DFT results

Q: What does r²SCAN+SOC give for substitutional gallium on the platinum site in fluorite-type PtSn2 (1 of 8 replaced) (remark: doubtful)?
A: The density of electronic states g(E) within roughly 0.4 eV on either side of the Fermi level is 0.389 states/eV per atom.

Q: What does DFT (LDA) give for the (001) surface of PdIn4 (P4/nbm) (5.8 Å film) (remark: doubtful: it includes the strain energy of another functional's geometry)?
A: The surface energy σ is 0.60 J m⁻².

Task: estimate the DFT-PBEsol result for substitutional lithium on the nickel site in NiCuSn2 (Pmma, No. 51) (1 of 8 replaced).
Answer: density of electronic states g(E) within roughly 0.4 eV on either side of the Fermi level 0.467 states/eV per atom

Q: What does DFT-HSE06 give for the (10-10) surface of Hf3Ir2RhAl3 (P-62m) (18.6 Å film) (remark: doubtful: it includes the strain energy of another functional's geometry)?
A: The surface energy σ is 2.42 J m⁻².

Task: estimate the optB88-vdW result for substitutional rhenium on the nickel site in nickel disilicide (Fm-3m, No. 225) (1 of 8 replaced).
Answer: density of electronic states g(E) within roughly 0.4 eV on either side of the Fermi level 0.287 states/eV per atom

Task: estimate the HSEsol result for substitutional germanium on the gallium site in Mg3Ni2Ga (Fd-3m, No. 227) (1 of 4 replaced).
Answer: density of electronic states g(E) within roughly 0.4 eV on either side of the Fermi level 0.327 states/eV per atom

Q: What does vdW-DF2 give for substitutional germanium on the silicon site in Sc2Rh5B2Si (P4/mbm, No. 127) (1 of 4 replaced)?
A: The density of electronic states g(E) within roughly 0.4 eV on either side of the Fermi level is 0.285 states/eV per atom.

Q: What does DFT-PBEsol give for a neutral missing barium atom in ordered Ba0.5Ca0.5ZnSn (P-3m1, No. 164) (24-site supercell, all Δμ = 0 relative to the elemental phases) (remark: doubtful: it relaxed to a cell whose proportions differ from the given one's by over 8%)?
A: The formation enthalpy is 3.20 eV.

Q: What does DFT (LDA) give for substitutional nickel on the platinum site (next to 5 Ag and 3 Pt) in Sr2Pt5Ag5 (Pmmm, No. 47) (1 of 10 replaced)?
A: The density of electronic states g(E) within roughly 0.4 eV on either side of the Fermi level is 0.469 states/eV per atom.

Task: estimate the DFT-PBEsol result for a (100)-oriented MgCd2S2Se surface (Imm2, No. 44) (10.4-Å-thick slab).
Answer: ionization energy 6.05 eV

Q: What does DFT-HSE06 give for substitutional platinum on the iridium site in Ca2La2Ir (P2/m, No. 10) (1 of 6 replaced)?
A: The density of electronic states g(E) within roughly 0.4 eV on either side of the Fermi level is 0.766 states/eV per atom.

Task: estimate the DFT-r2SCAN result for substitutional tin on the bismuth site (9-fold site) in Ba7Bi3O2 (I4/mmm, No. 139) (1 of 6 replaced).
Answer: ΔE_sub 0.49 eV

Q: What does DFT-HSE06 give for a neutral In-on-Li antisite (site 2 of 2) in Li2In2SiS6 (Cc) (44-atom cell)?
A: The average outward displacement of the defect's nearest neighbors is 0.291 Å and the largest displacement magnitude among host-lattice atoms is 0.523 Å.

Q: What does BEEF-vdW give for L12 Fe3Ge?
A: The density of electronic states g(E) within roughly 0.4 eV on either side of the Fermi level is 0.851 states/eV per atom and the largest local spin magnetic moment μ_spin is 2.253 Bohr magnetons.
In experiments on it, the ordered moment is 2.2 μB (for Fe, magnetization and Mossbauer spectroscopy).

Q: What does DFT-PBEsol give for CaLa2Pd (Pnma)?
A: The θD from elastic constants is 163.7 K.

Q: What does rVV10 give for Sc substituting for Zr (site 3 of 3) in Zr3SSe3Te2 (P3m1) (1 in 12)?
A: The density of electronic states g(E) within roughly 0.4 eV on either side of the Fermi level is 0.226 states/eV per atom.

Task: estimate the PET-OMat-S (machine-learned potential) result for neutral interstitial nitrogen in NbAu2Zn3 (P4/mmm, No. 123) (24-site supercell, all Δμ = 0 relative to the elemental phases).
Answer: formation enthalpy -0.39 eV

Task: estimate the PET-OMAD-S (machine-learned potential) result for a neutral missing magnesium atom (next to 6 Mg and 4 Rh) in CaMg8Rh4 (C2/m, No. 12) (26-site supercell, all Δμ = 0 relative to the elemental phases).
Answer: formation enthalpy 1.70 eV

Q: What does PET-MAD-S 1.6 (machine-learned potential) give for a (001)-oriented V3Ru surface (Cmcm, No. 63) (6.3-Å-thick slab)?
A: The surface energy σ is 2.96 J m⁻².

Task: estimate the SOGGA result for substitutional molybdenum on the hafnium site (13-fold site) in Hf4Pd (I4/mmm, No. 139) (1 of 20 replaced).
Answer: ΔE_sub 1.13 eV

Task: estimate the optPBE-vdW result for a (100)-oriented Nb3W3Mo2 surface (Immm, No. 71) (9.0-Å-thick slab).
Answer: density of electronic states g(E) within roughly 0.2 eV on either side of the Fermi level 0.766 states/eV per atom

Task: estimate the DFT (LDA) result for substitutional phosphorus on the sulfur site in zinc thiogallate (P-42m, No. 111) (1 of 16 replaced) (remark: doubtful: it includes the strain energy of another functional's geometry).
Answer: ΔE_sub 2.33 eV

Task: estimate the DFT (LDA) result for a (001)-oriented Ag2Cu surface (P4/nmm, No. 129) (11.1-Å-thick slab) (remark: doubtful: it includes the strain energy of another functional's geometry).
Answer: surface energy σ 1.28 J m⁻²

Task: estimate the PET-MAD-S 1.6 (machine-learned potential) result for Ca3TaN3 (Cmcm).
Answer: ΔHf -1.27 eV/atom